DFT results

Within HSE, Ba2SrZn in P4/mmm, tetragonal is found to have a computed band gap of 0.00 eV.

Within HSE, A15 V3Ge in Pm-3n (-1% uniaxial strain along [001]) is found to have a computed band gap of 0.00 eV. Experiment gives unstrained V3Ge (Pm-3n) a band gap of 0 eV (a metal, no gap).

PbS2 in Fd-3m, cubic was studied in DFT-LDA, where its computed band gap equals 0.27 eV.

Within GW (G₀W₀@PBEsol), AlTe in R-3m, rhombohedral ((0001)-plane biaxial strain: +0.75%) is found to have a computed band gap of 1.65 eV.

NbS in P-6m2, hexagonal was studied in OFR2, where its computed band gap equals 0.00 eV.

Within DD-PBE0, Y3TaO7 in Cmcm, orthorhombic is found to have a computed band gap of 5.79 eV.

SrIn2Se4 in I422, tetragonal was studied in DD-RSH-CAM, where its computed band gap equals 2.99 eV.

rock-salt SnSb was studied in HSE12s, where its computed band gap equals 0.00 eV. In the lab, SnSb (phase not stated) shows a band gap of 0 eV (a metal, no gap).

Within GGA-PBEsol, Pd3HfSe5 in R3, rhombohedral is found to have a computed band gap of 0.00 eV.

Within SOGGA11-X, Au2HPS4 in P1 (+1% biaxial strain in the (001) plane) is found to have a computed band gap of 4.91 eV.

Within GGA-PBEsol, LiGeP in P3m1, trigonal is found to have a computed band gap of 0.40 eV.

Within HSE, GaAl3N3Sb in Cm, monoclinic is found to have a computed band gap of 0.00 eV.

Within HSE12s, CoPt3 in C2/m, monoclinic ((001)-plane biaxial strain: +2.4%) is found to have a computed band gap of 0.00 eV.

Within DFT-LDA, Na2TlSbSe4 in I-42m, tetragonal (in the unit cell of Na2TlPSe4) is found to have a computed band gap of 1.18 eV.

MnPtCu2 in I4/mmm (+3% uniaxial strain along [110]) was studied in PBEsol+DMFT, where its computed band gap equals 0.00 eV.

SrHfIrAl in F-43m was studied in HSE, where its computed band gap equals 1.23 eV.

K4SeTe in P4/mmm was studied in DD-r²SCANH, where its computed band gap equals 3.85 eV.

Within optPBE-vdW, SrGa6 in P4/mmm, tetragonal is found to have a computed band gap of 0.00 eV.

Y2ZnIn in P4/mmm, tetragonal (uniaxially strained by +2.4% along [001], zero transverse strain) was studied in r²SCAN, where its computed band gap equals 0.00 eV.

Within SOGGA11, MoRhPt2Al4 in P4mm is found to have a computed band gap of 0.00 eV.

Within rVV10, Zr3Se3S2Te in P1, triclinic is found to have a computed band gap of 0.27 eV.

Within HSE, BSiPN4 in R3, rhombohedral is found to have a computed band gap of 5.67 eV.

Within r²SCAN, Au2In2S3Se in C2, monoclinic is found to have a computed band gap of 1.73 eV.

Within HSE, In5GaP5Bi in Pmm2, orthorhombic is found to have a computed band gap of 0.00 eV.

Within mBJ, Sc2O2S in P-3m1 is found to have a computed band gap of 3.02 eV.

Within r²SCAN+SOC, InAl2 in I4/mmm is found to have a computed band gap of 0.00 eV.

Within HSE, Mg2SnSiN4 in I-4, tetragonal is found to have a computed band gap of 3.40 eV.

In2GaAlAs4 in P-4m2, tetragonal was studied in SCAN0, where its computed band gap equals 1.93 eV.

Within r²SCAN, Pb5Se4Te in Immm, orthorhombic is found to have a computed band gap of 0.62 eV.

Within HSE, Cd2STe in R-3m (at 2 GPa) is found to have a computed band gap of 0.00 eV.

Within M06-SX, Cd3Hg3S2Se4 in P1, triclinic is found to have a computed band gap of 0.93 eV.

Within HSE, Be2Cd2ZnHgS6 in Cm, monoclinic ([100]–[010] shear strain: +2.25%) is found to have a computed band gap of 2.35 eV.